Simulation summary

Within PBE+U, GaGdRh5 in R-3 is found to have a cell volume per atom of 17 Å3/atom.
Cu5Ge in R32 was studied in DFT-HSE06, where its cell volume per atom equals 12 Å3/atom.
Within PET-OMat-S (machine-learned potential), BeSe3SnZn in P3m1 (remark: doubtful: it relaxed to a cell whose proportions differ from the given one's by over 8%) is found to have a cell volume per atom of 29 Å3/atom.
BiI6InNa2 in R3 (+0.5% (0001) biaxial strain) was studied in DFT-r2SCAN, where its cell volume per atom equals 42 Å3/atom.
Within PET-OMat-S (machine-learned potential), Fe5Pt4Ni in P4/mmm is found to have a cell volume per atom of 13 Å3/atom.
AuCs2H5 in I4mm (-1% (001) biaxial strain) was studied in optB88-vdW, where its cell volume per atom equals 22 Å3/atom.
Within DFT-HSE06, O2Si in I41/amd is found to have a cell volume per atom of 9 Å3/atom. Experiment gives O2Si (P3221) a volume of 12.58 Å³/atom (298 K, diffraction).
Al3BN6Sc2 in R3 (+3% (0001) biaxial strain) was studied in DFT-PBEsol, where its cell volume per atom equals 11 Å3/atom.
Mo2In2C in P63/mmc (+1% biaxial strain in the (0001) plane) was studied in MACE-MPA-0 (machine-learned potential), where its cell volume per atom equals 17 Å3/atom.
Hf3Pt2NiGe3 in P3m1 was studied in DFT-r2SCAN, where its cell volume per atom equals 18 Å3/atom.
Al2HfO6Sr in P-6m2 was studied in PET-OMat-S (machine-learned potential), where its cell volume per atom equals 14 Å3/atom.
Within DFT-r2SCAN, MgPd6Ga in P4/mmm is found to have a cell volume per atom of 15 Å3/atom.